Calculated properties

[HSE06] cubic RaCd15O16 (space group Im-3m): volume = 13.6 A^3/atom
[r2SCAN] Cr3S4-type FeTi2S4 (space group C2/m): density ρ = 3.92 g/cm^3, E_hull (compound itself excluded from the hull) = 4 meV atom⁻¹, atomization energy per atom = 5.01 eV per atom, DOS at the Fermi level = 0.32 per eV per atom [measured: density = 3.95 g/cm³ (heideite)]
[r2SCAN] monoclinic CaAg16Cd7Si8S32 (110) (space group Cm): surface energy σ = 0.28 J/m2
[HSE06] orthorhombic Na2Zn2Si2O7 (space group Ama2): calculated band gap = 5.35 eV
[r2SCAN] B2 MnNi (space group Pm-3m): formation energy from the elements = -0.29 eV per atom
[r2SCAN] hexagonal Zr4AlC3 (space group P6_3/mmc), N at an interstitial site: binding energy E_b of one inserted N atom = 1.85 eV, V(host + one N atom) − V(host) = 0.3 Å³, change in the cell's net magnetic moment due to a single nitrogen interstitial = 0.00 Bohr magnetons
[r2SCAN+D4] triclinic Li2C2H2N10·3H2O (space group P-1): calculated band gap = 4.16 eV
[r2SCAN+rVV10, Reuss's bound at 300 K] tetragonal Ba3In2O6 (space group I4/mmm): r2SCAN Reuss-averaged bulk modulus at room temperature = 98.4 GPa
[r2SCAN+rVV10] tetragonal AgHg2InS4 (space group I-4): formation energy from the elements = -0.37 eV per atom
[an optimally tuned hybrid with spin-orbit coupling] InGaSe2 (space group P3m1): calculated band gap = 1.28 eV
[G₀W₀@r2SCAN, with the vacuum from r2SCAN] monoclinic BaGeO3 (001) (space group P2_1/c): E_vac − E_CBM (G0W0, most stable face) = 1.83 eV, G₀W₀ ionization energy (IE) of the lowest-energy facet = 8.04 eV
[r2SCAN] tetragonal Nb5Si3 (space group I4/mcm): volume = 16.1 A^3/atom [measured: volume = 15.91 Å³/atom (diffraction)]
[HSE06] trigonal ZrAl4C4 (space group P-3m1): calculated band gap = 0.00 eV
[r2SCAN+U+rVV10] monoclinic Cu2VO3(PO4) (space group Cc), (001) surface plane (remark: may be polar): surface energy σ = 0.82 J/m2
[r2SCAN] fcc Ni: shear elastic modulus = 108 GPa, elastic modulus = 279 GPa [measured: shear modulus = 73 GPa (approximate, sample dependent), Young's modulus = 215 GPa (purity above 98%)]
[r2SCAN] bcc Pd (100): vacuum work function = 4.85 eV [measured: Pd (Fm-3m): work function = 5.3 eV ((100) face)]
[r2SCAN] alpha-MoGe2, isolated As impurity: solution energy of As = -0.20 eV, dissolution energy of arsenic at saturation = 0.14 eV, misfit volume of As = 0.4 Å³
[r2SCAN+rVV10] InAsSe (space group C2/m), neutral Se vacancy: vacancy-induced Δμ_tot = 0.00 Bohr magnetons
[HSE06+D3] monoclinic Cu7FeV8O32 (space group C2/m): formation energy from the elements = -1.46 eV per atom
[HSE06 (with r2SCAN's spin-orbit coupling added)] monoclinic Ag3CuIr4(SO4)8 (space group C2/m), gap: HSE06, wavelength: 589, thickness: 500: calculated band gap with SOC = 2.68 eV, calculated lowest direct gap minus fundamental gap (SOC included) = 0.04 eV
[r2SCAN] HgAl2S4 (space group Fd-3m), (100) surface: surface energy σ = 0.53 J/m2
[r2SCAN] rhombohedral Sr2Ca(PO4)2 (space group R-3m): incompressibility = 101 GPa
[r2SCAN] Cd4ZnTe5 (space group I-4): net magnetic moment μ = 0.00 μB per atom
[the study of adsorption in HSE06+D4 (starting from r2SCAN's structures)] Sc2TlP (space group R-3m), (10-14) surface: HSE06+D4 adsorption energy of oxygen = -1.53 eV, HSE06+D4 adsorption energy of sulfur = -2.19 eV, HSE06-D4 adsorption energy of O relative to that of S = 0.66 eV